Task: estimate the HSE06 result for a (10-10)-oriented hexagonal Zn2Ag3Sc surface in P63/mmc (11.6 Å thick).
Answer: WF 4.20 eV

Q: What does HSE06 give for a neutral nickel vacancy (site 4 of 6) in monoclinic Ni6Pt2Ge3Si5 in Pm (cell size N_atoms = 32)?
A: The DOS within ~0.4 eV of E_F is 0.246 states/eV per atom.

Q: What does r²SCAN-L give for Ag4SiSe4 in Cm?
A: The calculated widest band gap in the vicinity of the Fermi level is 0.487 eV and the calculated HOMO-LUMO energy gap ΔE_HL is 0.487 eV.

Task: estimate the PBEsol result for a (0 0 1)-oriented cubic CeO surface in Fm-3m (9.8 Å thick).
Answer: E_surf 1.26 J m⁻²

Task: estimate the HSE06+D3(BJ) result for Br substituting for I in ZrVI6 in P-31m (1 in 18) (remark: not the ground state).
Answer: calculated widest band gap in the vicinity of the Fermi level 1.628 eV, calculated HOMO-LUMO energy gap ΔE_HL 1.628 eV, total magnetization of the cell 9 Bohr magnetons and maximum local spin moment 2.587 Bohr magnetons

Task: estimate the r²SCANh result for InSb.
Answer: calculated widest band gap in the vicinity of the Fermi level 0.470 eV and calculated HOMO-LUMO energy gap ΔE_HL 0.470 eV
As measured, it has a band gap of 0.16 eV.

Q: What does PET-OMat-S (machine-learned potential) give for tantalum replacing yttrium in tetragonal CuPt2Y in I4/mmm (on 1 of 8 sublattice sites)?
A: The substitution energy E_sub is 0.76 eV.

Q: What does r²SCAN give for In5Ga2As7 in R3m?
A: The cell length a is 4.235 Å and the unit cell dimension c is 72.67 Å.

Q: What does r²SCAN give for the (110) surface of ScCu2Al in Fm-3m (4.3 Å film)?
A: The average nearest-neighbor distance is 2.533 Å, the film thickness (nucleus to nucleus) is 2.691 Å and the smallest interatomic separation is 2.495 Å.

Q: What does PBEsol give for Ta5VMo4 in P4/mmm?
A: The cell volume per atom is 16.1 Å3/atom.

Task: estimate the PBEsol result for trigonal Nb4Pb2Sr2BaO15 in P3m1 (remark: doubtful: the cell and its end members may not have kept one structure).
Answer: Ba3Pb2Nb4O15–Sr3Pb2Nb4O15 mixing energy (P3m1 endmembers as reference) -3.040 meV per atom

Task: estimate the r²SCAN result for a (0 0 1)-oriented tetragonal In6Ir4Sr surface in I-42m (5.0 Å thick).
Answer: E_surf 1.40 J m⁻²

Q: What does r²SCAN give for the (100) surface of PtPd8Zn2 in C2/m (20.1 Å film)?
A: The WF is 4.60 eV.

Task: estimate the SOGGA11 result for iridium replacing nickel in tetragonal CuNiPd6 in P4/mmm (on 1 of 4 sublattice sites).
Answer: DOS within ~0.4 eV of E_F 1.451 states/eV per atom, spin polarisation near the Fermi level -19.24 %, total magnetization of the cell 6.137 Bohr magnetons and maximum local spin moment 0.903 Bohr magnetons

Q: What does MACE-MPA-0 (machine-learned potential) give for ruthenium replacing iridium in trigonal Ga2Ir2LaSr in P-3m1 (on 1 of 8 sublattice sites)?
A: The substitution energy E_sub is 1.05 eV.

Task: estimate the HSE06 result for the neutral oxygen interstitial in orthorhombic CoPd2Cs2S4 in Fmmm (cell size N_atoms = 36).
Answer: calculated widest band gap in the vicinity of the Fermi level 1.942 eV, calculated HOMO-LUMO energy gap ΔE_HL 1.942 eV, total magnetization of the cell 4 Bohr magnetons and maximum local spin moment 1.089 Bohr magnetons

Task: estimate the rigid-ion Morse (force field) result for monoclinic Zr3Ba2O8 in C2/m.
Answer: G_VRH 33.51 GPa, Young's modulus E in the Hill approximation 89.73 GPa, ν (Hill average) 0.339, longitudinal sound velocity v_l (polycrystalline) 5.216 km/s, aggregate shear-wave velocity V_S 2.576 km/s and elastic Debye temperature θ_D 334.1 K

Task: estimate the r²SCAN+D3(BJ) result for a neutral I vacancy (4-fold site) in KYIn2I6 in R3 (30-atom cell).
Answer: total magnetization of the cell 1 Bohr magnetons and maximum local spin moment 0.304 Bohr magnetons

Task: estimate the HSE06 result for rhombohedral PdBaGe2 in R-3m (remark: doubtful: it includes the strain energy of another functional's geometry).
Answer: E_form -0.71 eV per atom

Task: estimate the PET-OMat-S (machine-learned potential) result for rhombohedral FeKS3 in R-3m.
Answer: cell volume per atom 22.5 Å3/atom

Task: estimate the r²SCAN result for a (1 0 0)-oriented tetragonal Al2IrTi surface in I-4m2 (5.8 Å thick).
Answer: DOS within ~0.2 eV of E_F 0.632 states/eV per atom

Task: estimate the vdW-DF-cx result for cubic Rh7Mo in Fm-3m.
Answer: DOS within ~0.4 eV of E_F 1.166 states/eV per atom

Task: estimate the vdW-DF-C09 result for Ir2CoPt in P4mm (remark: doubtful).
Answer: net magnetization 0.32 Bohr magnetons per atom

Q: What does r²SCAN give for AgSnSb in Pbca (remark: doubtful: the k-mesh, or the interpolation on it, may be too coarse)?
A: The DOS within ~0.4 eV of E_F is 0.379 states/eV per atom.

Task: estimate the PBEsol result for a (0 1 0)-oriented monoclinic HgCd3SeTe3 surface in Cm (6.8 Å thick).
Answer: E_surf 0.26 J m⁻²

Q: What does r²SCAN give for cadmium replacing aluminum in rhombohedral Al2Pt7CaSr2 in R-3m (25% Cd doping)?
A: The DOS within ~0.4 eV of E_F is 0.414 states/eV per atom.

Q: What does r²SCAN give for a thin (101)-oriented layer of Nb2Ta5 (approximately 10 Å thick, {710} in cubic notation)?
A: The DOS within ~0.2 eV of E_F is 0.992 states/eV per atom.

Q: What does PBEsol give for NaAgC2 in P4/mmm?
A: The average electron effective mass is 0.34 mₑ.

Q: What does r²SCAN give for neutral sulfur on the palladium site in cubic Pd3LaS4 in Pm-3n (32-atom supercell, elemental reference states)?
A: The formation enthalpy is 1.88 eV.

Task: estimate the SevenNet-0 (machine-learned potential) result for gallium replacing aluminum in tetragonal Al2CuRh3 in P4/mmm (on 1 of 8 sublattice sites).
Answer: substitution energy E_sub 0.75 eV

Q: What does HSE06 give for palladium replacing silver (site 1 of 3) in orthorhombic SnAg4Sr2Ge3 in C222 (on 1 of 12 sublattice sites)?
A: The DOS within ~0.4 eV of E_F is 0.366 states/eV per atom.

Q: What does r²SCAN give for HfZrSn2S8 in C2/m?
A: The cell length a is 12.80 Å, the b-axis lattice constant is 7.347 Å and the unit cell dimension c is 7.339 Å.